AM05 gives trigonal KNaPH (space group P3m1) (+3% uniaxial strain along [11-20]) a CBM effective mass of 0.26 mₑ.
DFT (r2SCAN) gives hexagonal intermetallic U$_{2}$Hf (space group P6/mmm) an electronic DOS in a window of about ±0.2 eV centered on the Fermi energy of 1.567 states/eV per atom and a mean carrier speed at the Fermi energy of 2.277 10⁵ m/s.
hybrid DFT (HSE06) gives wurtzite-derived zinc silicon nitride an a-axis lattice constant of 5.240 Å, a unit cell dimension b of 6.268 Å, a c of 5.022 Å, a ρ of 4.892 g/cm3, an average nearest-neighbor distance of 1.812 Å and a minimum first-shell distance around Si of 1.732 Å. Experimentally, ZnSiN2 (Pna21) has a = 5.246, b = 6.28, c = 5.022 Å (powder XRD, on the paper's own axes).
HSE06+D3(BJ) predicts that trigonal SnPt$_{3}$S$_{4}$Se$_{4}$ (space group P3m1) (at 0.5 GPa) has a calculated direct gap E$_{g}$,dir of 1.262 eV.
WC gives rhombohedral intermetallic Ba$_{2}$PtNi$_{3}$ (space group R$\bar{3}$m) an electronic DOS in a window of about ±0.2 eV centered on the Fermi energy of 0.550 states/eV per atom.
MACE-MPA-0 (machine-learned potential) predicts that rhombohedral intermetallic V$_{2}$Cr$_{3}$Fe (space group R$\bar{3}$m) has an elastic stiffness coefficient c$_{44}$ of 69.67 GPa, a Poisson's ratio ν$_{H}$ in the Hill approximation of 0.334, a polycrystalline P-wave velocity of 6.323 km/s, a transverse wave speed c$_{T}$ in a polycrystalline solid of 3.157 km/s and an elastic Debye temperature θ$_{D}$ of 457.6 K.
DFT-PBEsol predicts that orthorhombic intermetallic Sc$_{6}$CoNi (space group Pmmm) (-2.4% uniaxial strain along [010]) has a mean atomic volume of 19.3 Å3/atom.
hybrid DFT (HSE06) gives triclinic CsGeS$_{3}$ (space group P$\bar{1}$) (on the lattice of CsSnS3) a calculated E$_{g}$ of 2.39 eV.